* C1 N1 Nb2 Ta2 (P3m1, no. 156), ε_biax = +1% in the (11-20) plane: HSE06 cell volume per atom 13.8 A^3/atom
* S1 Ti1 (P-6m2, no. 187): LDA cell volume per atom 14.0 A^3/atom; vs expt.: S1 Ti1 (R-3m): volume 14.86 Å³/atom (diffraction)
* Ag3 O4 Sb1 (P-43n, no. 218), +1% [110] uniaxial strain: BEEF-vdW cell volume per atom 16.6 A^3/atom
* Mg1 Pb4 Se5 (C2/m, no. 12): HSE06 cell volume per atom 27.7 A^3/atom
* CuGaO2 (I-42d): PBEsol cell volume per atom 11.7 A^3/atom; vs expt.: CuGaO2 (R-3m): volume 11.32 Å³/atom (diffraction)
* tetragonal Fe2B (I4/mcm): r²SCAN cell volume per atom 9.1 A^3/atom; vs expt.: volume 9.24 Å³/atom (diffraction)
* In4 La1 Y1 (F-43m, no. 216): PET-OMAD-S (machine-learned potential) cell volume per atom 25.3 A^3/atom
* LuTaO4 (P2/c): PBEsol cell volume per atom 11.7 A^3/atom; vs expt.: volume 11.92 Å³/atom (diffraction)